Computed values

WC run on manganese telluride MnTe (P6₃/mmc, #194) finished: average Fermi velocity = 3.243 10⁵ m/s, highest spin moment of any atom = 3.745 μ_B; vs measured: ordered moment = 4.62 μB (for Mn, at 2 K, by neutron diffraction, on a single crystal)
AM05 run on HfMoN2 (P-6m2), on the lattice of HfZrN2 (remark: doubtful) finished: average Fermi velocity = 3.209 10⁵ m/s
PBEsol run on Pt-Fe compound Pt₃Fe (Pm-3m, #221), same cell size and shape as Ni₃Fe (remark: doubtful) finished: average Fermi velocity = 3.719 10⁵ m/s, spin polarization around the Fermi energy = -28.53 %
PBE run on Pb-In compound PbIn (I-4m2, #119) finished: average Fermi velocity = 9.925 10⁵ m/s
r2SCAN run on Ga-Ta compound GaTa (P6₃/mmc, #194) finished: average Fermi velocity = 4.116 10⁵ m/s
LDA run on SnGaGe2 (Pmm2), on the lattice of SnSiGe2 finished: average Fermi velocity = 9.001 10⁵ m/s
LDA run on SiNi3 (Pm-3m), on the lattice of PtNi3 finished: average Fermi velocity = 1.560 10⁵ m/s, highest spin moment of any atom = 0.000 μ_B
PBEsol+SOC run on GdIn (Pm-3m), on the lattice of CaIn finished: average Fermi velocity = 2.206 10⁵ m/s, highest spin moment of any atom = 6.877 μ_B
RPBE+SOC run on In-Bi compound In₂Bi (P6/mmm, #191) finished: average Fermi velocity = 7.373 10⁵ m/s
BLYP run on titanium sulfide TiS (P6₃mc, #186) finished: average Fermi velocity = 1.731 10⁵ m/s
PBEsol run on L12 HfAl3 (Pm-3m) (remark: doubtful) finished: average Fermi velocity = 7.682 10⁵ m/s
revPBE run on Ni-Cu compound NiCu (P-6m2, #187) finished: average Fermi velocity = 3.459 10⁵ m/s, highest spin moment of any atom = 0.180 μ_B
vdW-DF-cx run on HgBi3 (I4/mmm) finished: average Fermi velocity = 10.20 10⁵ m/s
PBE run on body-centered cubic Ga (Im-3m, #229) (remark: doubtful) finished: average Fermi velocity = 15.66 10⁵ m/s
PBE run on Ir-Pt compound IrPt₂ (Immm, #71), (001) plane strained biaxially by +3%, remaining dimensions unchanged finished: average Fermi velocity = 3.263 10⁵ m/s, E(ε) − E(0) = 47.94 meV atom⁻¹, mean biaxial stress (tension positive) = 15.76 GPa
r2SCAN run on simple cubic Ge (remark: doubtful) finished: average Fermi velocity = 14.49 10⁵ m/s